Calculated properties

Q: What does HSE give for ScTiCu4Al2 (space group P4/mmm)?
A: The formation energy is -0.39 eV/atom.

Task: estimate the GGA-PBEsol result for Tl2Se5 (space group I4/m, #87).
Answer: volume 27.7 Å³/atom

Task: estimate the GGA-PBEsol result for LaScPd2 (space group P4/mmm, #123).
Answer: bulk modulus 96 GPa

Q: What does GGA-PBEsol give for Mg2ScCu (space group F-43m, #216) (remark: without LO-TO splitting)?
A: The highest zone-center phonon is 295 cm-1.

Q: What does optPBE-vdW give for CdZn3Se3Te (space group P3m1, #156) (-0.75% uniaxial strain parallel to [11-20]) (remark: without LO-TO splitting)?
A: The highest zone-center phonon is 212 cm-1.

Q: What does r²SCAN give for TiWGe2Si2 (space group C2, #5)?
A: The calculated band gap is 0.00 eV.

Task: estimate the PET-OMat-S (machine-learned potential) result for Ti3Ag4 (space group I4/mmm, #139) (remark: without LO-TO splitting).
Answer: highest zone-center phonon 271 cm-1

Task: estimate the HSE result for Ga2AlPBi2 (space group Imm2) (remark: doubtful: it includes the strain energy of another functional's geometry).
Answer: formation energy -0.13 eV/atom

Task: estimate the PBEsol+D3 result for K2LiInCl6 (space group P-3m1, #164).
Answer: hole mass (harmonic mean over directions) 1.586 m_e

Task: estimate the r²SCAN result for Hf2AlN MAX phase (space group P63/mmc, #194).
Answer: resistivity at 300 K 18.6 μΩ cm

Task: estimate the HSE result for AlTe (aluminium monotelluride) (space group Fm-3m, #225) (-1.5% uniaxial strain parallel to [001]).
Answer: volume 24.3 Å³/atom

Q: What does r²SCAN give for SrPb2Bi (space group P4/mmm) (+1.6% biaxial strain in the (110) plane)?
A: The volume is 32.5 Å³/atom.

Q: What does HSE give for NiPSe (space group Pmn21, #31)?
A: The formation energy is -0.30 eV/atom.

Task: estimate the HSE result for YZrSb2 (space group C2/m, #12).
Answer: calculated band gap 0.00 eV

Task: estimate the r²SCAN result for RbRhTe2 (space group P-3m1, #164).
Answer: volume 29.7 Å³/atom

Task: estimate the HSEsol result for PtIrNi2Al4 (space group Pmm2, #25) (remark: doubtful: the k-mesh, or the interpolation on it, may be too coarse).
Answer: density of states within about 0.2 eV of the Fermi level 0.204 states/eV per atom

Task: estimate the SevenNet-l3i5 (machine-learned potential) result for SnIrF6 (space group R-3, #148).
Answer: bulk modulus 13 GPa

Experiment gives MoCo3 (P63/mmc) a formation enthalpy of -21.2 kJ/mol (298 K, solid-electrolyte emf data).
Q: What does RPA@PBEsol give for D019 MoCo3 (space group P63/mmc) (remark: doubtful: it includes the strain energy of another functional's geometry)?
A: The formation energy is 0.03 eV/atom.

Task: estimate the r²SCAN result for NiCu5Sn2 (space group Amm2, #38) (same cell size and shape as AgCu5Sn2) (remark: doubtful).
Answer: density of states within about 0.2 eV of the Fermi level 0.403 states/eV per atom

Q: What does DFT-LDA give for RbIrS2 (space group R3m, #160)?
A: The volume is 20.1 Å³/atom.

Task: estimate the GGA-PBEsol result for Ca4SeS5 (space group Cm) (remark: without LO-TO splitting).
Answer: highest zone-center phonon 383 cm-1

Task: estimate the GGA-PBEsol result for BaSrO4 (space group Cmmm, #65).
Answer: static dielectric constant 23.3

Q: What does HSE give for BaZn2BiP (space group F222, #22)?
A: The volume is 24.7 Å³/atom.

Q: What does HSE give for SrCaZrPbO6 (space group R3) (-0.8% uniaxial strain along [1-100])?
A: The calculated smallest direct gap is 4.095 eV.